With PBE, we obtain for alpha-cobalt (space group No. 194) (-1% [0001] uniaxial strain) a net moment of 1.59 μB/atom. Experiment gives unstrained Co (hcp, P63/mmc) a saturation moment per atom of 1.7 μB.
Calculations on TaTiRe2 (space group No. 10) (-1% (001) biaxial strain) with LDA yield a density of states within about 0.2 eV of the Fermi level of 0.512 states/eV per atom.
Calculations on Zr3Ta5C8 (space group No. 166) with MACE-MPA-0 (machine-learned potential) yield a bulk modulus of 344 GPa.
Calculations on B2 TiCu (starting model isostructural with CsCl) with MACE-MPA-0 (machine-learned potential) yield an energy of formation of -0.05 eV/atom. As measured, TiCu (P4/nmm) has a formation enthalpy of -22.25 kJ/mol (calorimetry).
Calculations on ZrSnSe4 (space group No. 65) (at p = 6 GPa) with rev-vdW-DF2 yield a density of states within about 0.2 eV of the Fermi level of 0.211 states/eV per atom.
With PBE, we obtain for MgMn4S6 (space group No. 148) (-1.2% (0001) biaxial strain) a net moment of 0.03 μB/atom.
Calculations on Co3Cu (space group I4/mmm) (+1.6% biaxial strain in the (110) plane) with AM05 yield a density of states within about 0.2 eV of the Fermi level of 1.337 states/eV per atom, a mean Fermi velocity of 2.372 10⁵ m/s, a spin polarisation near the Fermi level of -76.50 % and a largest spin moment on one atom of 1.662 μB.
Calculations on ScNbMo2Fe2 (space group Imm2) (-0.5% uniaxial strain along [010]) with TPSS yield a density of states within about 0.2 eV of the Fermi level of 1.040 states/eV per atom.
With PBEsol, we obtain for LiAlPI (space group No. 186) (+2% (0001) biaxial strain) a strain normal to the (0001) plane of -0.756 %.
With optB88-vdW, we obtain for Ta2TiMoS8 (space group Pmm2) (remark: without LO-TO splitting) a top optical phonon of 396 cm-1.
Calculations on zinc metastannate (ZnSnO3) (space group No. 155) (+2.4% (0001) biaxial strain) with PBE yield a strain normal to the (0001) plane of -1.876 %.
Calculations on TaNbB2 (space group No. 6) with PBEsol yield a density of states within about 0.4 eV of the Fermi level of 0.218 states/eV per atom.
Calculations on sodium selenite (Na2SeO3) (space group No. 150) ((0001)-plane biaxial strain: +2.25%, cell clamped out of plane) with LDA yield a mean electron mass of 1.14 m_e.
With PBE, we obtain for W5Mo (space group Cmmm) (-2% uniaxial strain along [100]) an energy relative to the unstrained cell of 8.010 meV/atom and a uniaxial stress, positive in tension of -8.197 GPa.
With PET-OMat-S (machine-learned potential), we obtain for YbC6 (space group No. 194) (-2.25% (0001) biaxial strain) an energy relative to the unstrained cell of 26.98 meV/atom and a mean in-plane stress, positive in tension of -20.18 GPa.
Calculations on Ta3Ru3Ge2Si (space group No. 174) with MACE-MPA-0 (machine-learned potential) yield a volume of 15.4 Å³/atom.